Relaxed structures from a DFT study of Gd on Ta's site in LiTaO3 (R3c)

They can include metastable forms and reference structures, such as a clean host or a free molecule. Learned potentials proposed many of the starting structures, and made any amorphous part.

A periodic cell (GdLi16O48Ta15, charge -2), relaxed in r2SCAN with forces of up to 0.41 eV/Å left:
80
Lattice="5.1374 -8.8982 0 -5.1374 -8.8982 0 -5.1374 -2.9661 -9.201" pbc="T T T"
Li -5.15 -11.831 -9.193
Li -7.67 -7.412 -9.176
Li -2.58 -7.442 -9.185
Li 0.002 -11.864 -9.08
Ta -5.138 -14.83 -8.48
Ta -7.703 -10.363 -8.485
Ta -2.583 -10.386 -8.481
Ta -5.124 -5.941 -8.484
O -4.224 -19.342 -7.654
O -4.359 -4.464 -7.653
O -1.685 -11.781 -7.648
O -4.14 -16.159 -7.526
O -6.785 -15.024 -7.527
O -1.651 -15.045 -7.522
O -4.48 -13.297 -7.532
O -6.692 -11.699 -7.52
O -4.233 -10.569 -7.523
O -7.039 -8.837 -7.528
O -1.925 -8.835 -7.527
O -4.135 -7.274 -7.52
Li -2.548 -13.369 -6.851
Li -5.137 -8.892 -6.9
Li -0.023 -8.896 -6.864
Li -2.551 -4.422 -6.85
Ta -2.589 -16.309 -6.173
Ta -5.127 -11.887 -6.175
Ta -2.551 -7.399 -6.172
Gd 0.003 -11.861 -6.105
O -3.572 -17.656 -5.229
O -3.295 -14.832 -5.212
O -1.113 -13.462 -5.163
O -6.053 -13.229 -5.209
O -3.468 -12.061 -5.227
O -5.753 -10.336 -5.212
O -0.822 -10.093 -5.164
O -3.572 -8.71 -5.206
O -6.075 -7.634 -5.208
O -0.925 -7.519 -5.202
O -3.226 -5.864 -5.234
O -3.194 -3.127 -5.159
Li -7.663 -10.343 -4.55
Li -5.124 -5.98 -4.572
Li -2.611 -10.356 -4.549
Li 0.002 -5.926 -4.487
Ta -2.522 -13.368 -3.892
Ta -5.138 -8.898 -3.89
Ta -0.039 -8.923 -3.893
Ta -2.572 -4.394 -3.89
O -1.647 -18.01 -2.93
O -4.229 -13.556 -2.938
O 0.909 -13.533 -2.933
O -1.901 -11.81 -2.934
O -4.121 -10.214 -2.93
O 0.999 -10.236 -2.93
O -4.497 -7.356 -2.935
O 0.652 -7.352 -2.939
O -1.554 -5.779 -2.938
O -1.609 -14.691 -2.828
O -1.643 -9.056 -2.832
O -1.876 -2.939 -2.833
Li 0.002 -11.86 -2.235
Li -2.547 -7.367 -2.23
Li 2.521 -7.412 -2.225
Li 0.033 -3 -2.23
Ta 0.001 -14.837 -1.58
Ta -2.569 -10.378 -1.579
Ta 2.575 -10.382 -1.579
Ta 0.001 -5.931 -1.628
O -3.57 -11.745 -0.679
O 1.893 -8.826 -0.681
O -3.455 -6.113 -0.677
O -0.987 -16.149 -0.615
O -0.633 -13.29 -0.619
O 1.562 -11.697 -0.612
O -0.921 -10.591 -0.611
O -3.219 -8.862 -0.618
O -1.005 -7.253 -0.645
O 1.644 -6.139 -0.639
O -0.639 -4.4 -0.643
O -0.928 -1.673 -0.611

A periodic cell (GdLi16O48Ta15), relaxed in r2SCAN with forces of up to 0.31 eV/Å left:
80
Lattice="5.1374 -8.8982 0 -5.1374 -8.8982 0 -5.1374 -2.9661 -9.201" pbc="T T T"
Li -5.146 -11.903 -9.152
Li -0.095 -11.794 -9.183
Li -2.628 -7.4 -9.137
Ta -5.18 -14.857 -8.467
Ta -2.589 -10.348 -8.494
Ta -7.727 -10.4 -8.43
Ta -5.213 -6.03 -8.432
O -1.861 -15.224 -7.706
O -1.641 -11.748 -7.688
O -4.265 -19.319 -7.596
O -4.228 -16.16 -7.451
O -6.823 -15.029 -7.518
O -4.511 -13.293 -7.547
O -6.697 -11.712 -7.456
O -4.22 -10.572 -7.509
O -1.905 -8.845 -7.511
O -4.134 -7.309 -7.525
O -4.209 -4.474 -7.522
O -7.057 -8.914 -7.445
Li -2.593 -13.409 -7.214
Li -5.136 -8.919 -6.828
Li -0.046 -8.819 -6.816
Li -2.423 -4.454 -6.69
O -5.263 -5.036 -6.595
Ta -2.592 -16.337 -6.193
Ta -5.087 -11.878 -6.181
Ta -2.55 -7.414 -6.152
Gd -0.02 -11.7 -6.104
O -3.04 -14.69 -5.251
O -3.341 -12.081 -5.265
O -3.612 -17.614 -5.19
O -6.014 -13.204 -5.171
O -5.72 -10.357 -5.193
O -3.585 -8.708 -5.193
O -6.075 -7.646 -5.222
O -0.921 -7.535 -5.181
O -3.131 -5.876 -5.178
O -0.879 -10.087 -5.053
O -3.237 -3.127 -5.133
Li -2.533 -19.226 -4.523
Li -2.655 -10.34 -4.493
Li -4.998 -6.092 -4.539
Li -0.086 -5.962 -4.471
Ta -5.153 -8.904 -3.875
Ta -2.553 -4.355 -3.861
Ta -2.755 -13.328 -3.789
Ta -0.068 -8.891 -3.832
O -1.52 -14.575 -3.035
O -1.915 -11.812 -2.957
O -1.648 -18.012 -2.904
O 0.907 -13.507 -2.95
O -4.121 -10.21 -2.912
O 0.992 -10.205 -2.901
O -4.505 -7.341 -2.945
O 0.66 -7.273 -2.932
O -1.546 -5.759 -2.879
O -4.3 -13.464 -2.849
O -1.868 -2.918 -2.793
O -1.652 -9.013 -2.745
Li 2.56 -7.393 -2.255
Li -2.607 -7.347 -2.27
Li -0.02 -11.831 -2.206
Li -0.022 -2.906 -2.098
Ta 0.014 -14.803 -1.598
Ta -2.602 -10.368 -1.534
Ta 2.544 -10.37 -1.545
Ta -0.067 -6.007 -1.541
O -1.053 -16.106 -0.708
O 1.873 -8.817 -0.659
O -3.479 -6.136 -0.656
O -0.66 -13.288 -0.628
O -3.642 -11.705 -0.619
O 1.517 -11.691 -0.612
O -0.958 -10.607 -0.598
O -1.018 -7.303 -0.568
O 1.631 -6.101 -0.637
O -0.646 -4.428 -0.575
O -3.277 -8.893 -0.528
O -0.965 -1.679 -0.506
Li 2.555 -13.325 -0.019

A periodic cell (GdLi16O48Ta15, charge +2), relaxed in r2SCAN with forces of up to 0.20 eV/Å left:
80
Lattice="5.1374 -8.8982 0 -5.1374 -8.8982 0 -5.1374 -2.9661 -9.201" pbc="T T T"
Li -2.675 -16.323 -9.155
Li -5.204 -11.893 -9.12
Ta -5.203 -6.152 -8.614
Ta -5.183 -14.828 -8.475
Ta -2.62 -10.424 -8.545
Ta -7.729 -10.375 -8.42
O -1.648 -11.78 -7.689
O -4.122 -7.363 -7.597
O -4.243 -19.425 -7.547
O -4.124 -16.099 -7.498
O -6.809 -15.043 -7.504
O -1.613 -14.992 -7.478
O -4.546 -13.268 -7.538
O -6.666 -11.656 -7.462
O -4.202 -10.556 -7.477
O -1.842 -8.89 -7.544
O -7.083 -8.821 -7.49
O -4.252 -4.698 -7.306
Li -2.672 -13.374 -7.224
Li -5.05 -17.769 -6.853
Li -7.459 -13.29 -6.792
Li -5.169 -8.916 -6.84
Ta -2.511 -7.595 -6.316
Ta -2.573 -16.276 -6.163
Ta -5.085 -11.858 -6.16
Gd -0.075 -11.795 -6.082
O -4.585 -5.313 -6.012
O -3.375 -5.801 -5.372
O -3.341 -12.079 -5.255
O -3.633 -17.551 -5.208
O -3.096 -14.673 -5.203
O -6.071 -13.195 -5.19
O -5.741 -10.352 -5.174
O -3.598 -8.7 -5.214
O -6.091 -7.654 -5.177
O -1.023 -7.483 -5.166
O -0.835 -10.061 -5.132
O -3.263 -3.103 -5.124
Li -2.565 -19.167 -4.588
Li -0.088 -5.944 -4.573
Li -2.622 -10.33 -4.484
Li -0.116 -15.051 -4.274
Ta -5.151 -8.91 -3.862
Ta -0.061 -8.897 -3.857
Ta -2.534 -4.271 -3.823
Ta -2.795 -13.309 -3.748
O -1.55 -14.567 -3.008
O 0.908 -13.526 -2.958
O -1.9 -11.8 -2.973
O 0.662 -7.266 -2.966
O -1.644 -18.005 -2.88
O -4.103 -10.209 -2.918
O 1.002 -10.19 -2.912
O -4.525 -7.342 -2.922
O -1.591 -5.778 -2.948
O -4.343 -13.426 -2.811
O -1.658 -9.026 -2.782
O -1.851 -2.895 -2.775
Li -2.553 -16.26 -2.319
Li -2.628 -7.356 -2.292
Li -0.021 -11.83 -2.224
Li -5.135 -11.722 -2.2
Ta 0.012 -14.79 -1.571
Ta -0.083 -6.068 -1.618
Ta -2.583 -10.324 -1.546
Ta 2.547 -10.347 -1.538
O -1.076 -16.1 -0.705
O -0.664 -13.272 -0.621
O -3.635 -11.701 -0.637
O 1.544 -11.677 -0.596
O -0.95 -10.593 -0.6
O 1.828 -8.819 -0.643
O -1.052 -7.309 -0.606
O -3.509 -6.136 -0.614
O 1.576 -6.116 -0.637
O -0.763 -4.473 -0.601
O -3.271 -8.889 -0.519
O -0.936 -1.677 -0.535
Li -2.608 -13.347 -0.078
Li -0.091 -17.689 -0.041

A periodic cell (GdLi16O48Ta15, charge +4), relaxed in r2SCAN with forces of up to 0.47 eV/Å left:
80
Lattice="5.1374 -8.8982 0 -5.1374 -8.8982 0 -5.1374 -2.9661 -9.201" pbc="T T T"
Ta -5.156 -6.005 -8.561
Ta -5.095 -14.827 -8.518
Ta -2.572 -10.405 -8.452
Ta -7.688 -10.328 -8.467
O -4.371 -4.416 -7.808
O -4.174 -19.216 -7.56
O -6.755 -15.1 -7.606
O -4.544 -13.246 -7.581
O -1.724 -11.83 -7.567
O -4.061 -16.071 -7.501
O -1.6 -14.946 -7.494
O -4.242 -10.553 -7.506
O -1.916 -8.874 -7.472
O -6.991 -8.775 -7.549
O -4.128 -7.246 -7.525
O -6.798 -11.676 -7.38
Li -7.63 -13.437 -7.332
Li -2.707 -13.4 -6.975
Li -5.124 -17.669 -6.87
Li -5.108 -8.851 -6.888
Gd 0.017 -11.817 -6.33
Ta -2.506 -16.327 -6.205
Ta -5.08 -11.808 -6.223
Ta -2.543 -7.398 -6.242
O -3.172 -5.68 -5.369
O -3.566 -17.565 -5.213
O -3.012 -14.708 -5.207
O -5.977 -13.251 -5.203
O -3.426 -12.106 -5.242
O -5.738 -10.342 -5.182
O -3.551 -8.641 -5.187
O -6.012 -7.648 -5.241
O -0.917 -7.51 -5.226
O -0.778 -10.159 -5.132
O -0.694 -13.381 -4.771
Li -4.909 -14.928 -4.674
Li -2.611 -10.374 -4.587
Li -4.928 -6.186 -4.644
Li -2.451 -19.04 -4.43
Ta -2.243 -4.624 -3.968
O 0.272 -12.655 -3.927
Ta -5.113 -8.897 -3.889
Ta -0.043 -8.846 -3.9
Ta -2.679 -13.334 -3.776
O 0.962 -13.616 -3.086
O -2.08 -2.922 -3.14
O 0.986 -10.16 -2.95
O 0.665 -7.272 -2.958
O -1.637 -18.006 -2.945
O -4.31 -13.51 -2.904
O -1.971 -11.761 -2.923
O -4.118 -10.184 -2.902
O -4.539 -7.3 -2.948
O -1.637 -9.004 -2.835
O -1.591 -5.879 -2.841
O -1.669 -14.626 -2.728
Li 2.535 -7.454 -2.322
Li -0.056 -2.91 -2.281
Li -2.633 -7.413 -2.178
Li -0.1 -11.672 -2.145
Ta 2.534 -10.367 -1.624
Ta -2.562 -10.308 -1.591
Ta -0.071 -14.93 -1.51
Ta 0.075 -6.015 -1.516
O -0.937 -1.774 -0.752
O 1.547 -11.713 -0.689
O 1.913 -8.84 -0.664
O -3.462 -6.116 -0.705
O -0.644 -4.423 -0.667
O -0.583 -13.3 -0.646
O -3.542 -11.71 -0.65
O -0.928 -10.586 -0.629
O -3.199 -8.808 -0.594
O -0.944 -7.286 -0.567
O 1.703 -6.132 -0.588
O -0.964 -16.236 -0.538
Li -5.114 -9.039 -0.158
Li -2.579 -4.463 -0.088
Li -2.505 -13.33 -0.002
Li 0.023 -8.938 -0.012

A periodic cell (GdLi16O48Ta15, charge +4, atomic moments summing to 1.7 μB), relaxed in r2SCAN with forces of up to 0.24 eV/Å left:
80
Lattice="5.1374 -8.8982 0 -5.1374 -8.8982 0 -5.1374 -2.9661 -9.201" pbc="T T T"
Li -2.707 -16.339 -9.196
Li -7.62 -16.194 -9.113
Li -5.116 -11.889 -9.097
O -0.605 -12.506 -8.563
Ta -2.654 -10.192 -8.632
Ta -5.188 -6.329 -8.61
Ta -5.102 -14.826 -8.439
Ta -7.65 -10.387 -8.432
O -1.693 -12.022 -7.786
O -4.182 -19.317 -7.561
O -4.04 -16.115 -7.49
O -6.763 -15.078 -7.491
O -4.494 -13.297 -7.47
O -4.127 -10.643 -7.488
O -1.897 -8.889 -7.474
O -6.973 -8.822 -7.484
O -4.115 -7.345 -7.469
O -1.496 -14.958 -7.389
O -6.687 -11.705 -7.424
Li -5.119 -17.721 -6.962
Li -2.648 -13.499 -6.794
Li -5.085 -8.993 -6.804
Li -7.339 -13.406 -6.634
Ta -2.515 -16.37 -6.153
Ta -5.037 -11.878 -6.13
Gd 0.065 -11.829 -6.143
Ta -2.546 -7.395 -6.132
O -3.553 -17.634 -5.178
O -3.142 -14.773 -5.19
O -1.057 -13.508 -5.183
O -3.397 -12.072 -5.17
O -5.707 -10.338 -5.191
O -0.889 -7.543 -5.17
O -3.189 -5.838 -5.246
O -6.019 -13.198 -5.125
O -0.808 -10.22 -5.147
O -3.522 -8.723 -5.139
O -6.044 -7.646 -5.117
O -3.215 -3.15 -5.143
Li -7.612 -10.331 -4.673
Li -5.083 -14.811 -4.646
Li -2.601 -10.387 -4.492
Li -5.059 -6.033 -4.507
Ta -0.11 -8.918 -3.963
Ta -5.085 -8.92 -3.89
Ta -2.597 -13.36 -3.786
Ta -2.526 -4.368 -3.841
O -4.244 -13.56 -2.869
O 0.936 -13.562 -2.904
O 0.944 -10.277 -2.939
O 0.733 -7.403 -2.901
O -1.556 -5.85 -2.92
O -1.582 -18.089 -2.842
O -1.566 -14.674 -2.837
O -1.921 -11.838 -2.84
O -4.117 -10.212 -2.811
O -1.628 -9.083 -2.81
O -4.518 -7.432 -2.786
O -1.862 -2.96 -2.718
Li -5.092 -11.858 -2.574
Li -2.481 -16.368 -2.538
Li -0.05 -11.896 -2.182
Li -2.607 -7.431 -2.229
Ta 2.359 -10.339 -1.683
Ta -0.049 -6.111 -1.733
Ta 0.006 -14.775 -1.565
Ta -2.528 -10.354 -1.513
Li -5.035 -8.708 -1.042
O 1.895 -8.792 -0.683
O -1.028 -16.11 -0.614
O -0.622 -13.275 -0.575
O 1.558 -11.689 -0.583
O -3.174 -8.838 -0.561
O -0.974 -7.299 -0.585
O -3.477 -6.146 -0.589
O 1.586 -6.003 -0.557
O -0.783 -4.512 -0.614
O -0.91 -10.593 -0.549
O -3.638 -11.599 -0.422
O -0.999 -1.642 -0.364

A periodic cell (GdLi16O48Ta15, charge -1, atomic moments summing to 0.9 μB), relaxed in r2SCAN with forces of up to 0.23 eV/Å left:
80
Lattice="5.1374 -8.8982 0 -5.1374 -8.8982 0 -5.1374 -2.9661 -9.201" pbc="T T T"
Li -5.123 -11.863 -9.174
Li -2.572 -7.445 -9.168
Li -0.02 -11.87 -9.107
Ta -5.144 -14.833 -8.481
Ta -7.711 -10.397 -8.477
Ta -2.595 -10.376 -8.485
Ta -5.107 -5.947 -8.493
O -4.231 -19.357 -7.615
O -1.689 -11.766 -7.641
O -4.371 -4.461 -7.649
O -4.125 -16.135 -7.503
O -6.786 -15.022 -7.53
O -1.639 -15.04 -7.54
O -4.496 -13.284 -7.537
O -6.709 -11.697 -7.491
O -4.24 -10.577 -7.521
O -7.027 -8.844 -7.529
O -1.929 -8.83 -7.528
O -4.128 -7.276 -7.519
Li -2.593 -13.362 -6.947
Li -5.107 -8.908 -6.883
Li -2.561 -4.446 -6.851
Li -0.03 -8.877 -6.847
Ta -2.526 -16.353 -6.222
Ta -5.117 -11.893 -6.165
Ta -2.544 -7.402 -6.17
Gd -0.013 -11.877 -6.132
O -3.551 -17.6 -5.217
O -3.158 -14.763 -5.221
O -1.168 -13.577 -5.229
O -6.038 -13.231 -5.186
O -3.454 -12.062 -5.218
O -5.75 -10.339 -5.207
O -0.782 -10.098 -5.172
O -3.557 -8.714 -5.196
O -6.044 -7.644 -5.218
O -0.909 -7.511 -5.211
O -3.217 -5.863 -5.24
O -3.218 -3.131 -5.173
Li -2.593 -10.352 -4.567
Li -2.53 -19.246 -4.543
Li -5.083 -6.038 -4.527
Li 0.006 -5.933 -4.503
Ta -5.132 -8.913 -3.887
Ta -0.042 -8.912 -3.887
Ta -2.58 -4.397 -3.899
Ta -2.612 -13.338 -3.79
O 0.871 -13.536 -2.977
O -1.85 -11.797 -2.971
O 0.657 -7.302 -2.958
O -1.64 -18.009 -2.93
O -4.272 -13.513 -2.924
O -4.108 -10.225 -2.926
O 1 -10.214 -2.928
O -4.512 -7.352 -2.931
O -1.569 -5.78 -2.913
O -1.64 -14.658 -2.811
O -1.644 -9.041 -2.832
O -1.9 -2.936 -2.839
Li -2.575 -7.371 -2.262
Li 0.029 -11.855 -2.224
Li 2.517 -7.425 -2.235
Li -0.01 -2.969 -2.216
Ta -0.003 -14.841 -1.576
Ta -2.565 -10.363 -1.575
Ta 2.576 -10.373 -1.575
Ta -0.039 -5.967 -1.601
O -3.552 -11.748 -0.69
O 1.896 -8.815 -0.681
O -3.466 -6.121 -0.658
O -0.99 -16.143 -0.616
O -0.622 -13.287 -0.615
O 1.562 -11.69 -0.612
O -0.92 -10.588 -0.615
O -3.226 -8.866 -0.604
O -1.011 -7.279 -0.619
O 1.629 -6.129 -0.637
O -0.641 -4.405 -0.64
O -0.921 -1.676 -0.622
Li -2.547 -4.437 -0.006

A periodic cell (GdLi16O48Ta15, charge +1, atomic moments summing to 0.9 μB), relaxed in r2SCAN with forces of up to 0.49 eV/Å left:
80
Lattice="5.1374 -8.8982 0 -5.1374 -8.8982 0 -5.1374 -2.9661 -9.201" pbc="T T T"
Li -2.633 -16.304 -9.19
Li -2.584 -7.428 -9.157
Li -5.151 -11.902 -9.134
Ta -5.187 -6.137 -8.562
Ta -5.185 -14.841 -8.467
Ta -2.593 -10.366 -8.49
Ta -7.731 -10.384 -8.427
O -1.643 -11.765 -7.663
O -4.253 -19.322 -7.56
O -1.766 -15.088 -7.63
O -4.118 -7.331 -7.564
O -4.169 -16.122 -7.463
O -6.824 -15.026 -7.518
O -4.538 -13.272 -7.547
O -4.218 -10.569 -7.496
O -7.061 -8.843 -7.483
O -1.898 -8.846 -7.513
O -4.305 -4.467 -7.527
O -6.703 -11.679 -7.443
Li -2.656 -13.374 -7.194
Li -5.138 -8.921 -6.823
Li -0.019 -8.8 -6.846
Li -7.536 -13.335 -6.693
O -5.094 -5.107 -6.534
Ta -2.584 -16.33 -6.161
Ta -5.094 -11.87 -6.17
Ta -2.537 -7.441 -6.164
Gd -0.049 -11.683 -6.087
O -3.349 -12.085 -5.257
O -3.599 -17.602 -5.183
O -3.046 -14.678 -5.237
O -6.032 -13.198 -5.175
O -5.734 -10.346 -5.187
O -3.586 -8.711 -5.196
O -6.058 -7.625 -5.215
O -0.921 -7.513 -5.183
O -3.178 -5.884 -5.207
O -3.261 -3.155 -5.153
O -0.885 -10.045 -5.076
Li -2.662 -10.341 -4.498
Li 2.602 -10.348 -4.526
Li -0.077 -5.941 -4.508
Li -4.989 -6.13 -4.438
Ta -5.158 -8.905 -3.868
Ta -2.564 -4.365 -3.861
Ta -2.765 -13.33 -3.765
Ta -0.065 -8.897 -3.824
O -1.539 -14.582 -3.001
O 0.894 -13.525 -2.953
O -1.905 -11.803 -2.973
O -1.65 -18.012 -2.902
O -4.113 -10.206 -2.914
O 0.988 -10.212 -2.908
O -4.513 -7.35 -2.925
O 0.674 -7.273 -2.941
O -1.552 -5.774 -2.894
O -4.316 -13.459 -2.837
O -1.889 -2.917 -2.812
O -1.652 -9.008 -2.74
Li 2.58 -7.399 -2.251
Li -2.623 -7.344 -2.269
Li -0.018 -11.844 -2.207
Li -0.03 -2.882 -2.196
Ta 0.004 -14.807 -1.583
Ta -0.056 -6.061 -1.585
Ta 2.55 -10.37 -1.541
Ta -2.594 -10.35 -1.54
O -1.055 -16.112 -0.686
O -0.652 -13.287 -0.614
O -3.631 -11.728 -0.643
O 1.528 -11.687 -0.601
O -0.955 -10.606 -0.601
O 1.874 -8.819 -0.65
O -1.024 -7.306 -0.574
O -3.486 -6.142 -0.645
O 1.614 -6.113 -0.627
O -0.701 -4.453 -0.599
O -3.275 -8.906 -0.499
O -0.944 -1.692 -0.544
Li 5.028 -8.833 0

A periodic cell (GdLi16O48Ta15, charge +3, atomic moments summing to 0.8 μB), relaxed in r2SCAN with forces of up to 0.24 eV/Å left:
80
Lattice="5.1374 -8.8982 0 -5.1374 -8.8982 0 -5.1374 -2.9661 -9.201" pbc="T T T"
Li -2.671 -16.331 -9.152
Li -5.202 -11.912 -9.14
Ta -5.195 -6.154 -8.614
Ta -5.168 -14.84 -8.493
Ta -2.611 -10.42 -8.55
Ta -7.743 -10.36 -8.428
O -1.653 -11.804 -7.696
O -4.258 -19.429 -7.553
O -4.115 -7.356 -7.582
O -4.11 -16.097 -7.51
O -6.797 -15.081 -7.534
O -1.595 -14.979 -7.467
O -4.575 -13.269 -7.531
O -6.7 -11.649 -7.453
O -4.208 -10.554 -7.486
O -1.835 -8.912 -7.533
O -7.091 -8.815 -7.497
Li -2.69 -13.397 -7.28
O -4.237 -4.694 -7.283
Li -5.035 -17.756 -6.86
Li -7.425 -13.356 -6.894
Li -5.181 -8.893 -6.832
Ta -2.505 -7.601 -6.315
Ta -2.569 -16.264 -6.171
Ta -5.089 -11.818 -6.188
Gd -0.127 -11.792 -6.123
O -4.546 -5.276 -5.981
O -3.333 -5.767 -5.376
O -3.377 -12.079 -5.254
O -3.634 -17.532 -5.213
O -3.111 -14.674 -5.196
O -6.165 -13.158 -5.209
O -5.743 -10.335 -5.178
O -3.588 -8.704 -5.213
O -6.09 -7.658 -5.184
O -1.016 -7.479 -5.161
O -0.838 -10.078 -5.14
O -3.199 -3.024 -5.146
Li -2.524 -19.075 -4.558
Li -0.055 -5.944 -4.616
Li -2.622 -10.338 -4.475
Li -0.138 -15.052 -4.314
Ta -5.127 -8.901 -3.868
Ta -0.055 -8.903 -3.875
Ta -2.802 -13.306 -3.751
Ta -2.47 -4.354 -3.751
O -1.541 -14.563 -3.017
O 0.913 -13.472 -3.021
O -1.91 -11.798 -2.979
O 1.03 -10.213 -2.956
O -1.624 -18.011 -2.88
O -4.098 -10.202 -2.915
O -4.512 -7.315 -2.947
O 0.668 -7.273 -2.949
O -1.597 -5.818 -2.924
O -4.36 -13.442 -2.816
O -1.636 -9.031 -2.784
O -1.832 -2.928 -2.765
Li -2.53 -16.282 -2.358
Li -2.632 -7.393 -2.269
Li -0.03 -11.811 -2.234
Li -5.112 -11.722 -2.208
Ta 0.003 -14.794 -1.589
Ta -2.574 -10.323 -1.553
Ta -0.036 -6.084 -1.58
Ta 2.563 -10.354 -1.546
O -1.063 -16.098 -0.706
O 1.838 -8.818 -0.651
O -0.649 -13.269 -0.649
O -3.627 -11.695 -0.631
O 1.558 -11.673 -0.598
O -0.94 -10.599 -0.61
O -1.029 -7.31 -0.585
O -3.504 -6.132 -0.643
O 1.617 -6.103 -0.621
O -0.751 -4.486 -0.595
O -3.26 -8.879 -0.534
O -0.935 -1.679 -0.537
Li -0.07 -17.705 -0.08
Li -2.579 -13.318 -0.069

A periodic cell (GdLi38O114Ta37, charge -2), relaxed in r2SCAN:
190
Lattice="7.706 10.3812 4.6005 12.8434 -1.483 -4.6005 -5.1374 11.8642 -4.6005" pbc="T T T"
Li 7.709 10.379 -9.103
O 8.474 8.883 -7.639
O 6.027 10.466 -7.637
O 8.621 11.793 -7.639
Li 7.686 13.353 -6.854
Li 5.145 8.874 -6.847
Li 10.294 8.911 -6.846
Ta 10.268 5.941 -6.172
Ta 2.585 10.382 -6.171
Ta 10.272 14.816 -6.172
Gd 7.708 10.38 -6.102
O 12.205 3.008 -5.216
O 9.268 4.612 -5.212
O 6.765 5.714 -5.212
O 11.919 5.717 -5.217
O 4.392 7.409 -5.186
O 9.635 7.462 -5.204
O 11.94 8.994 -5.186
O 1.564 9.066 -5.216
O -0.926 10.175 -5.215
O 4.216 10.172 -5.202
O 1.933 11.916 -5.214
O 12.222 11.898 -5.212
O 4.139 13.532 -5.21
O 9.274 13.51 -5.201
O 11.925 14.616 -5.214
O 6.792 14.74 -5.185
O 9.642 16.36 -5.218
O 11.847 17.961 -5.214
O 6.585 8.789 -5.147
O 9.647 10.204 -5.147
O 6.892 12.15 -5.149
Li 10.279 2.966 -4.551
Li 7.718 7.359 -4.554
Li 0.003 11.86 -4.551
Li 12.843 16.312 -4.55
Li 2.536 7.419 -4.532
Li 12.859 7.381 -4.532
Li 5.09 11.885 -4.54
Li 10.318 11.898 -4.542
Li 7.73 16.341 -4.532
Ta 10.27 -0.01 -3.872
Ta 7.704 4.44 -3.871
Ta 12.859 4.45 -3.88
Ta -0.004 8.883 -3.88
Ta 5.177 8.868 -3.874
Ta 10.282 8.944 -3.874
Ta 7.664 13.329 -3.875
Ta 12.853 13.347 -3.871
Ta -2.572 13.355 -3.873
Ta 2.565 13.353 -3.871
Ta 10.267 17.806 -3.88
Ta 15.424 17.795 -3.872
O 8.605 -0.191 -2.921
O 5.802 1.535 -2.915
O 10.911 1.539 -2.913
O 3.579 3.122 -2.921
O 8.707 3.137 -2.911
O 13.852 3.124 -2.914
O 6.056 4.248 -2.916
O 11.199 4.248 -2.928
O 3.208 5.956 -2.896
O 8.341 5.99 -2.923
O 13.51 5.972 -2.916
O 0.987 7.561 -2.914
O 11.322 7.551 -2.912
O -1.65 8.688 -2.915
O 3.449 8.665 -2.913
O 8.627 8.697 -2.912
O 13.789 8.697 -2.896
O 0.651 10.425 -2.929
O 5.789 10.427 -2.913
O 16.058 10.437 -2.923
O -1.552 12.028 -2.911
O 3.588 12.028 -2.922
O 8.707 12.02 -2.912
O 13.845 12.017 -2.914
O 0.934 13.137 -2.912
O 11.194 13.125 -2.923
O 16.322 13.154 -2.914
O -1.897 14.89 -2.922
O 3.222 14.879 -2.916
O 8.352 14.927 -2.913
O 13.481 14.869 -2.913
O 16.414 16.444 -2.919
O 0.999 16.455 -2.913
O 6.125 16.491 -2.894
O 11.273 16.471 -2.927
O 3.485 17.585 -2.923
O 8.625 17.611 -2.916
O 13.763 17.576 -2.912
O 10.92 19.332 -2.916
O 6.085 7.548 -2.807
O 10.973 10.394 -2.81
O 6.064 13.201 -2.811
Li 7.719 1.493 -2.251
Li -0.002 5.925 -2.255
Li 10.278 5.941 -2.27
Li 15.419 5.931 -2.254
Li 2.578 10.372 -2.27
Li 0.005 14.812 -2.251
Li 10.266 14.825 -2.27
Li 15.397 14.833 -2.251
Li 7.704 19.283 -2.254
Li 5.122 5.909 -2.227
Li 7.707 10.38 -2.229
Li 12.871 10.376 -2.226
Li 5.128 14.853 -2.227
Ta 0.018 2.963 -1.569
Ta 5.14 2.96 -1.573
Ta 10.306 2.976 -1.561
Ta 2.583 7.431 -1.587
Ta 7.699 7.412 -1.57
Ta 12.824 7.416 -1.586
Ta 17.976 7.428 -1.568
Ta -0.002 11.832 -1.561
Ta 5.142 11.871 -1.569
Ta 10.283 11.856 -1.569
Ta 15.418 11.865 -1.572
Ta 2.567 16.314 -1.572
Ta 7.717 16.292 -1.586
Ta 12.821 16.331 -1.561
Ta 5.13 20.747 -1.568
O 1.691 2.781 -0.667
O 17.299 8.971 -0.667
O 4.136 19.391 -0.665
O 1.939 0.046 -0.629
O 4.158 1.634 -0.635
O 6.792 2.766 -0.613
O 4.502 4.5 -0.618
O 9.62 4.516 -0.628
O 1.56 6.092 -0.62
O 6.725 6.084 -0.584
O 11.848 6.088 -0.605
O 4.212 7.197 -0.601
O 9.359 7.216 -0.615
O 14.497 7.201 -0.622
O 1.922 8.944 -0.607
O 7.069 8.947 -0.606
O 12.214 8.946 -0.601
O 4.143 10.534 -0.614
O 9.271 10.543 -0.604
O 14.406 10.544 -0.616
O 19.544 10.552 -0.627
O 1.673 11.659 -0.628
O 6.787 11.653 -0.605
O 11.922 11.678 -0.585
O 17.059 11.68 -0.636
O 4.479 13.383 -0.587
O 9.624 13.394 -0.616
O 14.762 13.395 -0.614
O 1.572 14.982 -0.612
O 6.699 15 -0.6
O 11.833 14.968 -0.627
O 4.218 16.1 -0.618
O 9.356 16.112 -0.606
O 1.909 17.83 -0.637
O 7.069 17.851 -0.622
O 1.642 20.546 -0.628
Li 7.715 4.444 0.048
Li 2.579 4.459 0.037
Li 5.14 8.891 0.042
Li 10.282 8.899 0.042
Li 15.401 8.898 0.037
Li 2.565 13.342 0.048
Li 7.703 13.349 0.043
Li 12.846 13.353 0.048
Li 5.145 17.782 0.037
Ta 5.142 5.929 0.737
Ta 10.272 5.934 0.722
Ta 2.574 10.381 0.722
Ta 7.707 10.379 0.734
Ta 12.844 10.383 0.738
Ta 5.135 14.828 0.738
Ta 10.274 14.825 0.722
O 3.494 5.727 1.691
O 5.783 7.464 1.682
O 10.926 7.472 1.669
O 3.579 9.049 1.671
O 8.705 9.052 1.686
O 13.845 9.06 1.693
O 6.058 10.181 1.685
O 11.196 10.174 1.682
O 8.359 11.91 1.684
O 6.142 13.506 1.683
O 8.618 14.623 1.669
O 5.783 16.358 1.69
Li 7.702 7.406 2.344
Li 5.135 11.871 2.344
Li 10.284 11.861 2.344
